Computed values

| Formula | Symmetry | System | Functional | Remark | Result | measured |
|---|---|---|---|---|---|---|
| Ti3VCN3 | Amm2 | - | GGA-PBEsol | - | density of states within about 0.2 eV of the Fermi energy 0.427 states/eV per atom | - |
| Mo3Ni | No. 221 | - | EAM (force field) | without LO-TO splitting | highest Γ-point phonon frequency 199 cm^-1 | - |
| ScAlN2 | No. 123 | - | GW (G0W0 from PBE) | - | calculated band-gap energy 1.62 eV | - |
| CdZn4S5 | No. 156 | - | PET-OMat-S (machine-learned potential) | - | formation enthalpy -0.76 eV/atom | - |
| K2AgTiF6 | Fm-3m | - | SevenNet-l3i5 (machine-learned potential) | - | formation enthalpy -2.74 eV/atom | - |
| dinickel boride (Ni2B) | No. 140 | - | DFT-LDA | - | average volume per atom 8.2 Å³ per atom | volume = 8.82 Å³/atom (diffraction) |
| HfTi3O8 | Immm | +2.25% biaxial strain in the (001) plane, other dimensions held | GGA-PBEsol | - | lowest optical phonon frequency at Γ (imaginary shown as negative) -188.3 cm^-1; mean electronic dielectric constant ε_∞ 7.183; directionally averaged long-wavelength refractive index 2.680 | - |
| LiAsSe2 | Cc | - | GGA-PBEsol | - | formation enthalpy -0.56 eV/atom | - |
| silicon(IV) oxide (SiO2) | No. 46 | +0.75% biaxial strain in the (100) plane | GGA-PBE | doubtful | orientationally averaged effective hole mass (harmonic average) 4.288 m₀ | - |
| diamond-cubic Ge | Fd-3m | - | r²SCAN | - | average volume per atom 22.9 Å³ per atom | volume = 22.64 Å³/atom (298 K, diffraction) |
| KBiCrO3 | No. 44 | - | GGA-PBE | - | calculated band-gap energy 0.00 eV | - |
| In8PAs7 | I-42m | at 2 GPa | r²SCAN | - | calculated direct gap E_g,dir 0.422 eV | - |
| AgCu2Ti2 | No. 160 | - | EAM (force field) | - | average volume per atom 15.7 Å³ per atom | - |
| TeSO6 | No. 148 | at 3 GPa | GGA-PBEsol | - | lowest optical phonon frequency at Γ (imaginary shown as negative) 250.1 cm^-1; mean electronic dielectric constant ε_∞ 6.150; directionally averaged long-wavelength refractive index 2.480 | - |
| CdZnSSe | No. 160 | - | PBE0 | - | calculated direct gap E_g,dir 2.452 eV | Cd0.5Zn0.5S0.5Se0.5 (wurtzite, P63mc): band gap = 2.43 eV (film, 300 K, optical transmission) |
| half-Heusler ScPdSb | - | - | GW (G0W0 from PBE) | - | calculated band-gap energy 0.47 eV | band gap = 0.23 eV |
| TiNiGe | No. 62 | - | r²SCAN | - | formation enthalpy -0.71 eV/atom | - |
| wurtzite magnesium selenide | No. 186 | - | LAK | - | average volume per atom 26.6 Å³ per atom | - |
| GeSb2S4 | - | sheet, +2.4% uniaxial strain in its plane, at right angles to a shortest lattice vector | DFT-LDA | doubtful | E_vac − E_F 5.41 eV | - |
| L12 NbZn3 | - | - | GGA-PBE | - | density of states within about 0.2 eV of the Fermi energy 0.359 states/eV per atom; mean carrier speed at the Fermi energy 5.361 10⁵ m/s; modulus of rigidity (Hill average) 72.79 GPa; Hill-averaged Young's modulus 182.3 GPa; elastic stiffness coefficient c11 193.9 GPa; elastic stiffness coefficient c12 87.22 GPa | - |
| Ta3Nb4Ru7 | No. 99 | +0.75% biaxial strain in the (001) plane | PET-OMat-S (machine-learned potential) | - | average volume per atom 16.3 Å³ per atom | - |
| Pb3Ti2SiO9 | No. 123 | at 10 GPa | GGA-PBEsol | - | average volume per atom 11.0 Å³ per atom | - |
| HfZr3C3N | R3m | - | r²SCAN | - | unit-cell parameter a 3.301 Å; length of lattice vector c 32.27 Å; mass density 8.214 g/cm3; avg. NN distance r_NN 2.307 Å; distance from nitrogen to the closest atom in its first coordination shell 2.352 Å; distance from nitrogen to the furthest atom in its first coordination sphere 2.356 Å | - |
| zinc blende manganese mononitride | - | +1% biaxial strain in the (110) plane | PET-OMat-S (machine-learned potential) | - | ΔE vs. the undeformed cell 1.440 meV/atom; mean in-plane stress (negative in compression) 2.218 GPa | - |